Simulation summary

Compound  Symmetry  expt.  Functional  Result
NF3·HF  Cm  -  r2SCANh  calculated minimum direct band gap 8.17 eV; ρ 1.92 g cm⁻³; energy above the convex hull of competing phases 52 meV/atom
spinel CdGa₂O₄  -  band gap 3.5 eV (powder, diffuse reflectance)  HSE06  calculated minimum direct band gap 3.50 eV
Ag2 Ge1 Te3  #36  -  HSE06  calculated minimum direct band gap 0.72 eV
O1 S4 Zn5  #82  -  HSE06  calculated minimum direct band gap 2.94 eV
As2 H1 La2 P3 Si2  #4  -  HSE06  calculated minimum direct band gap 1.04 eV
Hf1 O12 V4  #60  -  HSE06  calculated minimum direct band gap 4.12 eV
HgHfV2O8  P-1  -  r2SCAN+U  calculated minimum direct band gap 2.31 eV
alpha-MnS  -  -  r2SCAN  calculated minimum direct band gap 2.14 eV
Al1 I1 Te1  #61  -  HSE06  calculated minimum direct band gap 3.74 eV; ρ 3.75 g cm⁻³; energy above the convex hull of competing phases -17 meV/atom
Ba1 S5 Se1 Sr1 Zr2  #26  -  HSE06  calculated minimum direct band gap 1.81 eV; calculated band gap with SOC 1.75 eV; ρ 4.32 g cm⁻³; energy above the convex hull of competing phases 28 meV/atom
Ca1 O24 P6 Zr4  #148  -  HSE06  calculated minimum direct band gap 6.22 eV
TlGa3Al4I16  P1  -  HSE06  calculated minimum direct band gap 4.02 eV
Ba3 Hf6 Mg1 O21 Ta2  #193  -  r2SCAN  calculated minimum direct band gap 4.17 eV
Pb3GeTe4  I-43m  -  HSE06  calculated minimum direct band gap 1.17 eV
Li2 Nb1 O6 Ta1  #146  -  HSE06  calculated minimum direct band gap 5.22 eV; calculated band gap with SOC 5.10 eV; ρ 6.06 g cm⁻³; energy above the convex hull of competing phases 2 meV/atom
MoSb2O6  Aea2  -  HSE06  calculated minimum direct band gap 2.62 eV